Computed values

* hexagonal InTa₂C (P6₃/mmc, No. 194): PBEsol average DOS within approximately ±0.2 eV of the Fermi level 0.398 states/eV per atom
* MgGdPtGe2 (I-4m2): MS-PBEl average DOS within approximately ±0.2 eV of the Fermi level 0.222 states/eV per atom, degree of spin polarisation around EF -16.61 %, maximum spin magnetic moment on a single atom 6.882 Bohr magnetons
* α-Ti (P63/mmc), -1.6% uniaxial strain along [1-100]: r2SCAN average DOS within approximately ±0.2 eV of the Fermi level 0.947 states/eV per atom, average band velocity magnitude at EF 3.063 10⁵ m/s, direction-averaged Drude plasma frequency 3.901 eV, ρ × λ (directional average) 11.99 10⁻¹⁶ Ω m², strain energy per atom 2.198 meV/atom, uniaxial stress (tension positive) -2.387 GPa [observed: unstrained Ti (P63/mmc): plasma energy = 2.52 eV (Drude fit by eye to infrared optical constants)]
* tetragonal Bi₄Pb₂ZnHg (I4̄, No. 82): r2SCAN average DOS within approximately ±0.2 eV of the Fermi level 0.201 states/eV per atom
* cubic PdRhAs (F4̄3m, No. 216): vdW-DF3-opt1 average DOS within approximately ±0.2 eV of the Fermi level 0.628 states/eV per atom, average band velocity magnitude at EF 4.062 10⁵ m/s, shear modulus (VRH average) 17.84 GPa, polycrystalline Young's modulus (Hill) 51.79 GPa, C11 182.0 GPa, C12 177.2 GPa
* tetragonal PdLa₂Mg₂ (I4/mmm, No. 139): HISS average DOS within approximately ±0.2 eV of the Fermi level 0.607 states/eV per atom
* Ru3Ir (Pmm2): HSE06 average DOS within approximately ±0.2 eV of the Fermi level 0.680 states/eV per atom
* Ti3C2N (P-3m1), +2.4% uniaxial strain along [1-100], other dimensions held: PBEsol average DOS within approximately ±0.2 eV of the Fermi level 0.241 states/eV per atom, strain energy per atom 9.233 meV/atom, uniaxial stress (tension positive) 12.42 GPa
* Pt2CoAl3 (P4/mmm), +1.5% uniaxial strain along [110], other dimensions held: PBEsol average DOS within approximately ±0.2 eV of the Fermi level 0.567 states/eV per atom, strain energy per atom 2.833 meV/atom, uniaxial stress (tension positive) 4.290 GPa
* triclinic TlHgF₆ (P1̄, No. 2): r2SCAN+D3(BJ)+SOC average DOS within approximately ±0.2 eV of the Fermi level 0.588 states/eV per atom
* FeNi2Te4 (C2/m): PBEsol average DOS within approximately ±0.2 eV of the Fermi level 0.810 states/eV per atom, shear modulus (VRH average) 46.31 GPa, polycrystalline Young's modulus (Hill) 120.5 GPa, ν (Hill average) 0.301, polycrystalline longitudinal sound velocity 4.382 km s⁻¹, S-wave velocity of the polycrystalline material 2.339 km s⁻¹
* cubic Au₃AsSe₄ (P4̄3m, No. 215): PBEsol average DOS within approximately ±0.2 eV of the Fermi level 0.571 states/eV per atom
* tetragonal Au₃PdSc₂ (P4mm, No. 99): PBEsol average DOS within approximately ±0.2 eV of the Fermi level 0.459 states/eV per atom, shear modulus (VRH average) 52.78 GPa, polycrystalline Young's modulus (Hill) 140.6 GPa, C11 167.8 GPa, C12 127.1 GPa, C13 105.6 GPa
* hcp Al: MS2 average DOS within approximately ±0.2 eV of the Fermi level 0.406 states/eV per atom, average band velocity magnitude at EF 15.32 10⁵ m/s
* rhombohedral SnGe₃ (R3m, No. 160), +0.5% isotropic strain within the (0001) plane: PBEsol+D3 average DOS within approximately ±0.2 eV of the Fermi level 0.068 states/eV per atom
* trigonal WVNb (P3̄m1, No. 164): HSE06 average DOS within approximately ±0.2 eV of the Fermi level 0.856 states/eV per atom